Q: What does PBEsol give for tetragonal Cd3 Hg1 Te4 (I-42m, #121)?
A: The atomic volume is 34.2 Å³ per atom.

Task: estimate the PET-OMAD-S (machine-learned potential) result for tetragonal As2 Mg1 (I4122, #98).
Answer: bulk modulus K 37 GPa

Task: estimate the bond-order (force field) result for zinc-blende CdSe (+1.5% biaxial strain in the (111) plane).
Answer: strain energy E_s 3.439 meV atom⁻¹ and average in-plane stress (tensile positive) 1.319 GPa

Q: What does PBEsol+SOC give for MgHfPtZn (F-43m) (at 15 GPa) (remark: without LO-TO splitting)?
A: The highest Γ-point phonon frequency is 315 1/cm.

Q: What does PBEsol give for orthorhombic Al2 As2 Ga1 P1 (Immm, #71)?
A: The formation energy per atom is -0.20 eV atom⁻¹.

Q: What does MACE-MPA-0 (machine-learned potential) give for tetragonal C2 N1 Ta1 Zr2 (I4/mmm, #139)?
A: The bulk modulus K is 286 GPa.

Task: estimate the PET-MAD-S 1.6 (machine-learned potential) result for tetragonal Hf2 Mg1 Sn1 (P4/mmm, #123).
Answer: lowest optical-branch frequency at the BZ center (negative for an imaginary mode) 120.9 1/cm

Task: estimate the rev-vdW-DF2 result for Sr2CuGe (Amm2).
Answer: near-Fermi-level density of states (DOS, window half-width ≈ 0.2 eV) 0.613 states/eV per atom and average Fermi velocity 3.421 10⁵ m/s

Task: estimate the HSE06 result for triclinic As8 Ge4 Mg1 Zn3 (P1, #1) (on the lattice of MgZn3Si4As8).
Answer: calculated E_g (direct) 1.303 eV

Q: What does HSE06 give for orthorhombic Ag1 C1 N1 S1 (Pnnm, #58)?
A: The formation energy per atom is 0.18 eV atom⁻¹.
As measured, Ag1 C1 N1 S1 (C2/c) has a formation enthalpy of 88 kJ/mol, or 0.228 eV/atom (298 K).

Task: estimate the SevenNet-0+D3(BJ) (machine-learned potential) result for trigonal O5 Te1 Ti3 (P31m, #157).
Answer: lowest optical-branch frequency at the BZ center (negative for an imaginary mode) 92.44 1/cm

Q: What does HSE06 give for monoclinic B1 Bi1 S4 Sr1 (C2/m, #12)?
A: The calculated bandgap energy is 2.54 eV.

Task: estimate the HSE06 result for MnZn3Te4 (P-42m).
Answer: atomic volume 29.9 Å³ per atom

Task: estimate the LDA result for cubic Cr1 Nb2 Ru1 (Fm-3m, #225).
Answer: formation energy per atom -0.13 eV atom⁻¹

Task: estimate the PET-OMat-S (machine-learned potential) result for Ca2CdSO6 (R-3) (remark: without LO-TO splitting).
Answer: highest Γ-point phonon frequency 709 1/cm

Task: estimate the PET-OMAD-S (machine-learned potential) result for rhombohedral Ge1 Si1 Sn3 (R3m, #160).
Answer: bulk modulus K 49 GPa

Task: estimate the M06-SX result for trigonal Be1 Cd2 Te3 (P3m1, #156).
Answer: calculated bandgap energy 2.00 eV

Q: What does MS0 give for WC-type MoN (P-6m2, #187)?
A: The calculated bandgap energy is 0.00 eV.
When MoN (hexagonal, ordered, P63mc) is measured, the band gap is 0 eV (a metal, no gap).

Q: What does r2SCAN give for VMo2N3 (R32)?
A: The near-Fermi-level density of states (DOS, window half-width ≈ 0.4 eV) is 0.520 states/eV per atom, the Voigt–Reuss–Hill shear modulus is 220.7 GPa, the E_Hill is 551.4 GPa, the ω_max(Γ) of the simulation cell is 601.6 1/cm, the mixing energy relative to MoN and VN in the P-6m2 structure is -26.92 meV atom⁻¹ and the Hill-averaged Poisson ratio is 0.249.

Task: estimate the SevenNet-0 (machine-learned potential) result for orthorhombic Al1 La1 N4 Sc2 (Pmmm, #47) (remark: doubtful: the cell is unstable against strain in DFT).
Answer: Voigt–Reuss–Hill shear modulus 88.51 GPa, E_Hill 231.2 GPa, Hill-averaged Poisson ratio 0.306, polycrystalline longitudinal sound velocity 7.784 km/s, speed of sound (shear waves, polycrystal) 4.117 km/s and θ_D from the mean sound velocity 592.0 K

Task: estimate the r2SCAN result for orthorhombic PtSi (-2% uniaxial strain along [001]) (remark: without LO-TO splitting).
Answer: highest Γ-point phonon frequency 417 1/cm

Task: estimate the r2SCAN result for rhombohedral Mg1 Sn1 Te2 (R-3m, #166).
Answer: cell parameter a 4.363 Å, lattice constant c 42.93 Å, crystallographic density D_x 5.607 g/cm3, mean nearest-neighbour (NN) spacing 3.062 Å, shortest center-to-vertex distance in the Te coordination polyhedron 3.003 Å and maximum first-shell bond length around tellurium 3.181 Å

Q: What does MACE-MPA-0 (machine-learned potential) give for tetragonal C1 Ga2 Hf6 (P4/mmm, #123)?
A: The formation energy per atom is -0.41 eV atom⁻¹.

Q: What does PET-OMat-S (machine-learned potential) give for tetragonal Br2 Cl4 Cs2 Mo1 (I4/mmm, #139)?
A: The atomic volume is 34.8 Å³ per atom.

Q: What does r2SCAN give for tetragonal Al2 Ga1 N3 (I-4m2, #119) (+1.6% uniaxial strain along [100])?
A: The atomic volume is 10.8 Å³ per atom.

Task: estimate the r2SCAN result for tetragonal Rh2 Ru1 (I4/mmm, #139).
Answer: near-Fermi-level density of states (DOS, window half-width ≈ 0.2 eV) 0.958 states/eV per atom, average Fermi velocity 5.479 10⁵ m/s, direction-averaged ω_p 8.429 eV, Drude ħω_p (ab-plane component) 9.011 eV, unscreened plasma frequency along c 7.124 eV and ρ_0λ averaged over transport directions 4.634 10⁻¹⁶ Ω m²

Q: What does r2SCAN give for tetragonal Co1 Si2 W1 Zr1 (I-4m2, #119) (+1.5% biaxial strain in the (110) plane)?
A: The near-Fermi-level density of states (DOS, window half-width ≈ 0.2 eV) is 0.581 states/eV per atom, the spin polarization near the Fermi level is -16.38 %, the largest local magnetic moment (spin contribution) is 1.630 μB, the strain energy E_s is 7.796 meV atom⁻¹ and the average in-plane stress (tensile positive) is 5.337 GPa.

Task: estimate the PET-MAD-S 1.6 (machine-learned potential) result for orthorhombic Al2 K2 Po3 Te1 (Fmm2, #42).
Answer: bulk modulus K 20 GPa

Task: estimate the PET-OMat-S (machine-learned potential) result for trigonal Be1 Cd1 Hg1 S3 (P3m1, #156).
Answer: atomic volume 22.3 Å³ per atom

Q: What does rev-vdW-DF2 give for Cu4AgIn (Cmmm)?
A: The atomic volume is 14.2 Å³ per atom.

Q: What does r2SCAN give for trigonal Al1 In5 P6 (P-31m, #162)?
A: The formation energy per atom is -0.07 eV atom⁻¹.

Task: estimate the LDA result for MgY2SnO6 (R-3).
Answer: direction-averaged hole mass m_h (harmonic mean) 1.715 m0, Voigt–Reuss–Hill shear modulus 65.38 GPa, E_Hill 165.2 GPa, C11 261.7 GPa and C12 121.1 GPa